formula & symmetry & system & theory & remark & result & lab value \\
\hline
PbCdSe2 & P3m1 & at 6 GPa & HSE06 & - & average volume per atom 29.7 Å³/atom & - \\
SrCu & P63/mmc & - & optPBE-vdW & - & average volume per atom 31.4 Å³/atom & - \\
HfCoGa2 & Cmcm & - & PBEsol & - & N(E) within ~0.2 eV of E_F 0.448 states/eV per atom & - \\
Ti3TaC3 & Cmcm & +0.8% biaxial strain in the (010) plane & PBEsol & - & N(E) within ~0.4 eV of E_F 0.368 states/eV per atom; energy relative to the unstrained structure 2.315 meV atom⁻¹; ⟨σ_∥⟩ (tension positive) 3.994 GPa & - \\
Rb2KI3Br6 & C2/m & - & PBEsol+D3(BJ) & - & average volume per atom 32.9 Å³/atom & - \\
Ni3In & P63/mmc & at 8 GPa & HSE12s & - & theoretical energy gap 0.00 eV & Ni3In (P63/mmc) at ambient pressure: band gap = 0 eV (a metal, no gap) \\
TaCoNiGa & F-43m & - & HSE06 & doubtful: a missing or small moment may come from starting with too little spin, or none & average volume per atom 12.8 Å³/atom & - \\
In2Ga2SSe3 & Pm & -3.6% (001) biaxial strain, out-of-plane dimension fixed & N12-SX & - & theoretical energy gap 2.24 eV & - \\
SnGe4S3Te2 & R3m & +1.6% equibiaxial strain in (0001) & r²SCAN & doubtful & directionally averaged hole effective mass (harmonic mean) 0.353 mₑ & - \\
CSe & Pnma & - & LDA & - & electron band mass 1.63 mₑ & - \\
MnAu2Ga & Fm-3m & - & HSE06 & doubtful: it includes the strain energy of another functional's geometry & E_f -0.28 eV per atom & - \\
ordered Hg0.75Zn0.25Se & Amm2 & +1.5% (100) biaxial strain, out-of-plane dimension fixed & HSE06 & - & theoretical lowest direct bandgap 0.201 eV & - \\
FeCoSn & P3m1 & - & PET-OMat-S (machine-learned potential) & - & bulk modulus 140 GPa & - \\
Pt3Se4Te2 & Cm & at 4.5 GPa & HSE06+D3(BJ) & - & theoretical energy gap 0.00 eV & - \\
TaCoRh6 & P4/mmm & - & HSE06 & - & N(E) within ~0.2 eV of E_F 0.435 states/eV per atom; spin polarization around the Fermi energy -4.69 %; max. atomic spin moment m_s 2.490 μ_B & - \\
beta-TeO2 & Pbca & at 6 GPa & vdW-DF2 & doubtful & directionally averaged hole effective mass (harmonic mean) 0.856 mₑ & - \\
Pb4Sb6S13 & P1 & at 1.5 GPa & rVV10 & - & average volume per atom 25.0 Å³/atom & Pb4Sb6S13 (P1) at ambient pressure: volume = 25.01 Å³/atom (diffraction) \\
Mn2Co4AlSn & R-3m & on the lattice of Mn2Co4AlGe & PBEsol+DMFT & - & largest paramagnetic-state d-shell local moment at long times 3.272 μ_B; instantaneous d-shell moment (maximum over sites) 3.479 μ_B & - \\
C18H10F2N2O4 & P-1 & - & HSE06+D3(BJ) & - & N(E) within ~0.4 eV of E_F 0.078 states/eV per atom & - \\
TaCo2 & Fd-3m & +1.5% equibiaxial strain in (001) & WC & - & theoretical energy gap 0.00 eV & - \\
TiNbN2 & P4/mmm & +0.8% equibiaxial strain in (001) & mBEEF & - & average volume per atom 10.2 Å³/atom & - \\
ZrCrSi4C6 & Pmm2 & -1% uniaxial strain along [001] & PET-OMat-S (machine-learned potential) & - & average volume per atom 11.4 Å³/atom & - \\
HfCuPb & Pnma & -1% biaxial strain in the (100) plane & r²SCAN & - & theoretical energy gap 0.00 eV & - \\
Li2Lu2Pd2SnSi & R3m & - & HSE06 & - & E_f -0.85 eV per atom & - \\